Calculations on SnTiPb2O6 [#25] (-0.75% biaxial strain parallel to (001)) with DFT-LDA yield a mean atomic volume of 12.7 A^3/atom.
Calculations on NiRuGe2 [#11] (+2.4% biaxial strain parallel to (001)) with rSCAN yield a mean atomic volume of 14.5 A^3/atom.
Measurements on unstrained ZnS (16-layer polytype, P63mc) find a volume of 19.78 Å³/atom (diffraction). Calculations on 18R-ZnS [#160] (ε_[0001] = -1%, uniaxial) with PET-MAD-S 1.6 (machine-learned potential) yield a mean atomic volume of 19.5 A^3/atom.
Calculations on CoPd [R-3m] with SevenNet-0 (machine-learned potential) yield a mean atomic volume of 13.6 A^3/atom.
Calculations on ZnPb2Se2Te [#71] with DFT (r2SCAN) yield a mean atomic volume of 27.3 A^3/atom.
Calculations on Ni2PtCoSi4 [#6] (-1.2% biaxial strain parallel to (001)) with DFT (PBEsol) yield a mean atomic volume of 12.4 A^3/atom.
Calculations on PbSi5N8 [#6] with DFT (PBEsol) yield a mean atomic volume of 11.4 A^3/atom.
Calculations on ordered Hf0.5Ti0.5C [#59] with DFT (PBEsol) yield a mean atomic volume of 11.2 A^3/atom.